In experiments on unstrained YCo4Ga (alloy, P6/mmm), the ordered moment is 1.6 μB (for Co, 2 K, powder neutron diffraction).
Task: estimate the PBEsol result for YCo4Ga (F-43m, cubic) (-3% uniaxial strain along [001], other dimensions held).
Answer: density of states within about 0.2 eV of the Fermi energy 1.313 states/eV per atom, spin polarization P close to the Fermi level -55.89 %, largest atomic spin magnetic moment 1.028 μB, total energy per atom referenced to zero strain 7.198 meV atom⁻¹ and uniaxial stress σ (positive in tension) -6.207 GPa

Task: estimate the PBEsol result for CeOsSi3 (I4mm, tetragonal).
Answer: density of states within about 0.2 eV of the Fermi energy 0.905 states/eV per atom

Task: estimate the r2SCAN+SOC result for Mg4RhPd2Au (R-3m, rhombohedral).
Answer: density of states within about 0.2 eV of the Fermi energy 0.401 states/eV per atom

Q: What does LDA give for WO2 (Fm-3m, cubic)?
A: The density of states within about 0.2 eV of the Fermi energy is 1.330 states/eV per atom and the avg. Fermi velocity vF is 2.206 10⁵ m/s.

Q: What does LDA give for BaGa2Ge2 (I4/mmm, tetragonal)?
A: The density of states within about 0.2 eV of the Fermi energy is 0.367 states/eV per atom.

Q: What does HSE12s give for ScAuAg (I4mm) (-2% uniaxial strain along [110])?
A: The density of states within about 0.2 eV of the Fermi energy is 0.283 states/eV per atom, the avg. Fermi velocity vF is 6.682 10⁵ m/s, the total energy per atom referenced to zero strain is 4.591 meV atom⁻¹ and the uniaxial stress σ (positive in tension) is -4.006 GPa.

Q: What does r2SCAN+rVV10 give for CoGe2 (Pnnm, orthorhombic) (on the lattice of IrGe2)?
A: The density of states within about 0.2 eV of the Fermi energy is 0.368 states/eV per atom and the largest atomic spin magnetic moment is 0.895 μB.

Q: What does PBEsol give for MoRu4Co (R3, rhombohedral) (+1.6% biaxial strain in the (0001) plane)?
A: The density of states within about 0.2 eV of the Fermi energy is 1.178 states/eV per atom, the total energy per atom referenced to zero strain is 12.07 meV atom⁻¹ and the mean in-plane normal stress in the tension-positive convention is 8.919 GPa.

Q: What does r2SCAN give for TiMo2Ru (I4/mmm, tetragonal)?
A: The density of states within about 0.2 eV of the Fermi energy is 0.438 states/eV per atom.

Task: estimate the HSE06 result for MgZr (P4/nmm).
Answer: density of states within about 0.2 eV of the Fermi energy 0.424 states/eV per atom and avg. Fermi velocity vF 5.092 10⁵ m/s

Q: What does rev-vdW-DF2 give for LiO8 (Cm, monoclinic) (at 6 GPa)?
A: The density of states within about 0.2 eV of the Fermi energy is 0.265 states/eV per atom.

Q: What does LDA give for Ru2Al3 (I4/mmm, tetragonal)?
A: The density of states within about 0.2 eV of the Fermi energy is 0.280 states/eV per atom.

Q: What does r2SCAN+SOC give for ScZrW4 (F-43m) (-0.75% biaxial strain in the (111) plane)?
A: The density of states within about 0.2 eV of the Fermi energy is 0.604 states/eV per atom, the total energy per atom referenced to zero strain is 2.389 meV atom⁻¹ and the mean in-plane normal stress in the tension-positive convention is -2.772 GPa.

Task: estimate the MS2 result for ScRh3B2 (P6/mmm, hexagonal).
Answer: density of states within about 0.2 eV of the Fermi energy 0.419 states/eV per atom

Q: What does PBEsol give for LaPt2Ge2 (I4/mmm, tetragonal)?
A: The density of states within about 0.2 eV of the Fermi energy is 0.633 states/eV per atom.

Q: What does HSE06 give for V2MoRe (F-43m) (on the lattice of V2MoCr)?
A: The density of states within about 0.2 eV of the Fermi energy is 0.341 states/eV per atom and the avg. Fermi velocity vF is 7.939 10⁵ m/s.

Q: What does PBEsol give for Sr2Ru2NiIrAs4 (C222, orthorhombic) (-1.2% biaxial strain in the (010) plane)?
A: The density of states within about 0.2 eV of the Fermi energy is 0.539 states/eV per atom, the total energy per atom referenced to zero strain is 2.514 meV atom⁻¹ and the mean in-plane normal stress in the tension-positive convention is -1.820 GPa.

Task: estimate the AM05 result for NiZnAl (P42/mmc) (on the lattice of NiZnGa).
Answer: density of states within about 0.2 eV of the Fermi energy 0.361 states/eV per atom and largest atomic spin magnetic moment 0.000 μB

Q: What does LDA give for BaPt4Ga (F-43m, cubic)?
A: The density of states within about 0.2 eV of the Fermi energy is 0.282 states/eV per atom.

Task: estimate the rMS-RPBEl result for MgAu2Sn (Pm, monoclinic).
Answer: density of states within about 0.2 eV of the Fermi energy 0.332 states/eV per atom and avg. Fermi velocity vF 8.735 10⁵ m/s

Q: What does r2SCAN+rVV10 give for Sc2MnNi2Sn (P-3m1, trigonal) (on the lattice of Sc2MnRu2Sn)?
A: The density of states within about 0.2 eV of the Fermi energy is 0.495 states/eV per atom, the spin polarization P close to the Fermi level is 12.34 % and the largest atomic spin magnetic moment is 4.119 μB.

Q: What does LDA give for YPd2In (P63/mmc, hexagonal) (at 9 GPa)?
A: The density of states within about 0.2 eV of the Fermi energy is 0.558 states/eV per atom.

Task: estimate the r2SCAN result for Sc2SiS (R-3m).
Answer: density of states within about 0.2 eV of the Fermi energy 0.265 states/eV per atom and avg. Fermi velocity vF 4.835 10⁵ m/s

Task: estimate the optB88-vdW result for NbRuIrCo (Pmmm, orthorhombic) (at 1.5 GPa).
Answer: density of states within about 0.2 eV of the Fermi energy 0.886 states/eV per atom and avg. Fermi velocity vF 4.046 10⁵ m/s